Volume: theory against experiment

β-PbO2 (P42/mnm): measured: 13.88 Å³/atom (diffraction) | calculated: DFT (LDA) 13.77 Å³/atom; DFT-PBE 14.83 Å³/atom; PBE0 13.85 Å³/atom
NbSe2 (P63/mmc): measured: 21.44 Å³/atom (diffraction) | calculated: DFT-HSE06 25.71 Å³/atom; DFT-PBEsol 20.85 Å³/atom; DFT (LDA) 20.09 Å³/atom
C30H18N4 (P-1): measured: 10.63 Å³/atom (295 K, diffraction) | calculated: r²SCAN+rVV10 9.83 Å³/atom
LiTl3Mo2O8 (P63mc): measured: 17.64 Å³/atom (298 K, diffraction) | calculated: DFT-r2SCAN 17.61 Å³/atom; DFT-HSE06 18.27 Å³/atom
ThV2O7·2H2O (P-1): measured: 11.82 Å³/atom (296 K, diffraction) | calculated: DFT-r2SCAN 11.84 Å³/atom
LaFeO3 (Pnma): measured: 12.10 Å³/atom (50 K, diffraction); 12.11 Å³/atom (diffraction); 12.14 Å³/atom (275 K, diffraction) | calculated: PET-OMat-S (machine-learned potential) 12.58 Å³/atom; DFT-PBEsol 11.18 Å³/atom
CH3N4NaO2 (P21/c): measured: 10.17 Å³/atom (298 K, diffraction) | calculated: r²SCAN+rVV10 9.65 Å³/atom
C2H3AgN3O4Re (P-1): measured: 12.30 Å³/atom (296 K, diffraction) | calculated: r²SCAN+rVV10 11.71 Å³/atom